Task: estimate the SevenNet-0 (machine-learned potential) result for a neutral Pt vacancy (V_Pt) in Mg₈Pt₂Bi₃ [Cmmm] (26-atom supercell, referenced to the pure elements).
Answer: ΔEf 2.98 eV

Q: What does r2SCAN+D3(BJ) give for ordered PtS₀.₂₅Se₁.₇₅ [P3m1]?
A: The unit cell dimension a is 3.705 Å and the c-axis length is 20.94 Å.

Task: estimate the PBEsol result for TiV5Cr2 [I4/mmm].
Answer: density of electronic states g(E) within roughly 0.4 eV on either side of the Fermi level 1.452 states/eV per atom

Q: What does r2SCAN give for the (110) surface plane of TiNb [Pm3̄m] (4.6-Å-thick slab)?
A: The surface energy is 1.96 J m-2.

Task: estimate the PBEsol result for VPt₁₂Au₃ [P4/mmm].
Answer: density of electronic states g(E) within roughly 0.4 eV on either side of the Fermi level 1.090 states/eV per atom

Q: What does r2SCAN give for Hf incorporated on the Ti sublattice (Hf_Ti) (next to 6 Al, 2 Cu and 4 Ti) in Ti₆CuAl₅ [Cmmm] (on 1 of 18 sublattice sites)?
A: The density of electronic states g(E) within roughly 0.4 eV on either side of the Fermi level is 0.845 states/eV per atom.

Task: estimate the PET-OMat-S (machine-learned potential) result for BaY2Ag3 [P4/mmm].
Answer: formation energy from the elements -0.29 eV/atom

Task: estimate the SG4 result for the (112̄0) surface plane of GeC [P6̄m2] (6.4-Å-thick slab) (remark: doubtful: it includes the strain energy of another functional's geometry).
Answer: surface energy 1.91 J m-2

Task: estimate the LDA result for a thin film exposing the (001) face of TiPt₄ (~14 Å thick, indexed on the ordered crystal's axes).
Answer: electron work function 4.95 eV

Q: What does r2SCAN give for neutral antisite Hf on the Fe sublattice (Hf_Fe) in HfFe₄Ge₂ [P4₂/mnm] (simulation box of 28 atoms)?
A: The density of electronic states g(E) within roughly 0.4 eV on either side of the Fermi level is 0.573 states/eV per atom, the DOS spin polarization near EF is -24.28 %, the M_tot per cell is 35.17 μ_B and the largest atomic spin magnetic moment is 2.775 μ_B.

Task: estimate the EAM (force field) result for TaMoCo5Pt [Amm2] (remark: doubtful: it relaxed to a cell whose proportions differ from the given one's by over 8%).
Answer: shear modulus (VRH average) 45.94 GPa, polycrystalline Young's modulus (Hill) 126.4 GPa and ν_VRH 0.376

Task: estimate the PBEsol result for a neutral O vacancy (V_O) (site 1 of 2) in HCrO₂ [Cc] (simulation box of 32 atoms) (remark: doubtful: it relaxed to a cell whose proportions differ from the given one's by over 8%).
Answer: theoretical largest eigenvalue gap in the neighborhood of the Fermi level 0.576 eV and theoretical energy gap between occupied and unoccupied states 0.576 eV
In the lab, HCrO2 (phase not stated) shows an optical gap of 3.0 eV (n-type inner layer of passive film on Cr, pH 8.5 buffer, photocurrent spectroscopy).

Q: What does MGGAC give for the (110) surface plane of HfPdAgIn [F4̄3m] (11.6-Å-thick slab)?
A: The density of electronic states g(E) within roughly 0.2 eV on either side of the Fermi level is 0.576 states/eV per atom.

Task: estimate the HSE06 result for Al incorporated on the Mg sublattice (Al_Mg) in D019 Mg₃Y (on 1 of 18 sublattice sites).
Answer: ΔE_sub -0.53 eV

Task: estimate the PET-OMat-S (machine-learned potential) result for a neutral Rh vacancy (14-fold site) in Ru2Rh3CoAl6 [I4/mmm] (24-atom cell, from the pure elements).
Answer: ΔEf 2.73 eV

Q: What does r2SCAN-L give for Hf₂ZrC₃ [C2/m]?
A: The density of electronic states g(E) within roughly 0.4 eV on either side of the Fermi level is 0.140 states/eV per atom.

Q: What does PBEsol give for Sb incorporated on the Sn sublattice (Sb_Sn) (site 4 of 4) in Ag₉Cu₃Sn₄ [Pm] (on 1 of 8 sublattice sites)?
A: The ΔE_sub is 0.26 eV.

Q: What does MACE-MPA-0 (machine-learned potential) give for NbIr₃ [P6₃/mmc]?
A: The atomic volume is 15.1 Å3/atom.
When NbIr3 (Pm-3m) is measured, the volume is 14.75 Å³/atom (diffraction).

Task: estimate the HSE06 result for Sn incorporated on the Bi sublattice (Sn_Bi) in InBi [P4/nmm] (on 1 of 16 sublattice sites).
Answer: ΔE_sub 0.39 eV

Q: What does PBEsol+D3 give for a neutral Zn vacancy (V_Zn) (site 1 of 5) in Mg₂Zn₅S₇ [R3m] (42-atom supercell, referenced to the pure elements) (remark: doubtful: it includes the strain energy of another functional's geometry)?
A: The ΔEf is 4.62 eV.

Task: estimate the r2SCAN+rVV10 result for a neutral Ga vacancy (V_Ga) (8-fold site) in FeCo₄Ga₃ [P4/mmm] (32-atom supercell, referenced to the pure elements).
Answer: ΔEf 2.44 eV

Task: estimate the r2SCAN result for AgCd₂GaO₄ [I4̄2m].
Answer: unit cell dimension a 5.182 Å and c-axis length 8.828 Å

Task: estimate the PBEsol+DMFT result for MgFeIr2 [P4/mmm].
Answer: max. long-lived d moment (PM state) 1.338 μ_B and largest equal-time local magnetic moment of any d shell 2.163 μ_B

Task: estimate the PBEsol result for the (100) surface plane of CuIn [I4/m] (9.4-Å-thick slab).
Answer: electron work function 4.15 eV